crystal  symmetry  case  experiment  theory  remark  calculated band gap E_g [eV]
CClN  #44  -  -  r2SCAN+D3(BJ)  -  5.78
Sc2Y2GaSb5  #166  -  -  DFT-PBEsol  -  0.00
PtAu3Cu2Al10  #38  -  -  TM  -  0.00
C7H6ClN3O4S2  #1  +0.5% biaxial strain in the (001) plane  -  DD-r2SCANH  -  6.21
LuScRh2Te2  #115  -  -  DFT-HSE06  -  0.53
Ti2Fe2Rh2GaAl  P-4m2  +2.25% shear strain between [100] and [001]  -  r2SCAN+rVV10  doubtful: the gap is so narrow that the bands may be crossed or inverted  0.12
Ca2Hf2S3O3  #42  -  -  DFT-HSE06  -  2.57
InGa4AlN6  P3  -1.5% uniaxial strain along [0001]  -  DFT-r2SCAN  -  2.22
Pt5Al  #65  -  -  WC  -  0.00
MnGe4S5  #79  spins alternating (001) planes  -  DFT-HSE06  -  1.00
Ti4W5  #164  +1% biaxial strain in the (10-10) plane  -  HSE03  -  0.00
N-Nb2O5  #12  -1% biaxial strain in the (001) plane  unstrained Nb2O5 (U3O8 type): band gap 3.3 eV  HISS  -  3.94
In2B3N4As  Imm2  -  -  TASK  -  0.00
InBi4Se7  #164  -2% biaxial strain in the (0001) plane  -  DFT (LDA)  -  0.00
Ni3Co  #194  +2.4% biaxial strain in the (0001) plane  -  DFT-HSE06  -  0.00
Ca2Pt2GaSn3  #8  -  -  HISS+SOC  -  0.00
chalcopyrite AgAlS2  I-42d  +2% biaxial strain in the (100) plane, other dimensions held  unstrained AgAlS2 (I-42d): band gap 3.13 eV (single crystal, room-temperature gap)  B1WC  -  2.88
Ga4NP3  #156  +2% uniaxial strain along [1-100]  -  EV93  -  0.00
ordered SrNiSn0.5Si1.5  #8  +1.5% uniaxial strain along [100]  -  DFT-HSE06  -  0.00
KNbS2  #187  -  -  DFT (LDA)  -  0.68
ScPb2TaO6  #127  -3% uniaxial strain along [100]  -  sX-LDA  -  2.37
AgCu2I4  #111  +2% biaxial strain in the (110) plane, other dimensions held  -  DFT-HSE06  -  0.00
BaLuCuS2Se  #63  -  -  DFT-PBEsol  -  0.91
Mo2AsN  #25  -  -  DFT (LDA)  -  0.00
Co4Pd4PtRu4  #87  on the lattice of Co4Pd4PtNi4  -  BEEF-vdW  -  0.00
Sn2PtS6  P-3m1  -  -  DD-RSH-CAM  -  1.65
cubic BaTiO3  Pm-3m  at 8 GPa  BaTiO3 (Pm-3m) at ambient pressure: band gap 3.41 eV (thermal gap from high-temperature equilibrium conductivity (above 600 C), conductivity minimum vs PO2)  TPSS  -  2.08
Pb3HgSSe3  #8  -  -  DFT-HSE06  -  1.08
KNaBeGeBr6  #146  on the lattice of KNaBeGeCl6  -  revM06  -  5.96
InAl2P2Sb  #8  -  -  DFT-HSE06  -  1.69
BaCaHgP2  P1  P1 order with 57% unlike pairs  -  DFT-PBEsol  -  0.41
Ga2Al4P5As  #156  -1.5% biaxial strain in the (0001) plane  -  DD-RSH-CAM  -  1.91